According to DFT (r2SCAN), orthorhombic Cr₃GeC (space group Cmcm) has a calculated band gap of 0.00 eV.
At the r2SCAN+D4 level, orthorhombic HfSeCl₂ (space group Immm) shows a calculated band gap of 0.25 eV.
According to hybrid DFT (HSE06), monoclinic Li₂CuTaO₄ (space group P2/c) has a calculated band gap of 3.45 eV.
According to hybrid DFT (HSE06), tetragonal Sr₂H₂ICl (space group P4mm) has a calculated band gap of 4.73 eV.
According to an optimally tuned hybrid with spin-orbit coupling, cubic ZnSc₂S₄ (space group Fd3̄m) has a calculated band gap of 1.97 eV. In the lab, it shows a band gap of 2.1 eV (powder, 300 K, optical).
At the DD-r2SCANH level, rhombohedral Sc₂(CN₂)₃ (space group R32) shows a calculated band gap of 4.97 eV.
According to DFT (r2SCAN), cubic Sc₄Au₃In (space group Im3̄m) has a calculated band gap of 0.00 eV.
At the DFT-PBEsol level, Li2HgBr4 (space group P-42m) shows a calculated band gap of 2.10 eV.
At the hybrid DFT (HSE06) level, monoclinic SnNbCl₇ (space group Cm) shows a calculated band gap of 2.54 eV.
At the DFT (r2SCAN) level, KSr2Cu2Cl2 (space group P-6m2) shows a calculated band gap of 0.00 eV.
At the DFT (r2SCAN) level, monoclinic Hf(CN₂)₂ (space group C2/c) shows a calculated band gap of 2.72 eV.
According to hybrid DFT (HSE06), monoclinic Hg₂NbCl₇ (space group Cc) has a calculated band gap of 2.59 eV.
According to GW (G₀W₀@r2SCAN), orthorhombic CdGeN₂ (space group Pca2₁) (start: r²SCAN) has a calculated band gap of 2.23 eV.
According to hybrid DFT (HSE06), KNO2F(NO3) (space group Amm2) has a calculated band gap of 3.91 eV.
At the hybrid DFT (HSE06) level, KGaSe2 (space group I4/mcm) shows a calculated band gap of 3.00 eV.
According to DFT (r2SCAN), monoclinic YPaPoO₆ (space group C2/m) has a calculated band gap of 3.02 eV.
According to hybrid DFT (HSE06), NaTlS (space group P4/nmm) has a calculated band gap of 1.95 eV.
At the hybrid DFT (HSE06) level, orthorhombic AlSCl (space group Pmn2₁) shows a calculated band gap of 4.91 eV.
According to r2SCAN+rVV10, tetragonal La₂RhBi₄ (space group P4̄m2) has a calculated band gap of 0.00 eV.
At the r2SCAN+rVV10 level, monoclinic TiOF (space group P2₁/c) (no spin) shows a calculated band gap of 0.27 eV.
At the vdW-DF-cx level, trigonal TaSeS (space group P3m1) shows a calculated band gap of 0.00 eV. Experimentally, TaSeS (1T, P-3m1) has a band gap of 0 eV (a metal, no gap).
According to an optimally tuned hybrid with spin-orbit coupling, delafossite CuGaO2 (space group R-3m) has a calculated band gap of 2.96 eV. When it is measured, the band gap is 2.55 eV (powder, optical absorption).
According to r2SCAN+D4, Hg2TaOF5 (space group P1) has a calculated band gap of 3.54 eV.
According to hybrid DFT (HSE06), trigonal CaZn₂N₂ (space group P3̄m1) has a calculated band gap of 1.95 eV. When it is measured, the band gap is 1.92 eV (trigonal, isostructural to CaMg2N2, ceramic, 300 K, photoluminescence).
At the hybrid DFT (HSE06) level, orthorhombic LiWSbO₆ (space group Pbcn) shows a calculated band gap of 3.85 eV.
According to r2SCAN+rVV10, trigonal Tl₃O₂ (space group P3̄m1) has a calculated band gap of 0.00 eV.
According to G0W0 with spin-orbit coupling, tetragonal Tl₂I₃Br (space group P4/nmm) has a calculated band gap of 2.45 eV.
At the DD-r2SCANH with spin-orbit coupling level, tetragonal Cs₂MgI₄ (space group I4/mmm) shows a calculated band gap of 4.80 eV.
According to DFT (r2SCAN), orthorhombic LaAgOF₂ (space group Pnma) has a calculated band gap of 2.13 eV.
At the DFT (r2SCAN) level, tetragonal SrCuPH (space group P4/nmm) shows a calculated band gap of 0.00 eV.
At the hybrid DFT (HSE06) level, Zn2GeSiAs4 (space group I-4) shows a calculated band gap of 1.44 eV.
At the hybrid DFT (HSE06) level, tetragonal Na₂BaSiO₄ (space group I4̄2m) shows a calculated band gap of 5.74 eV.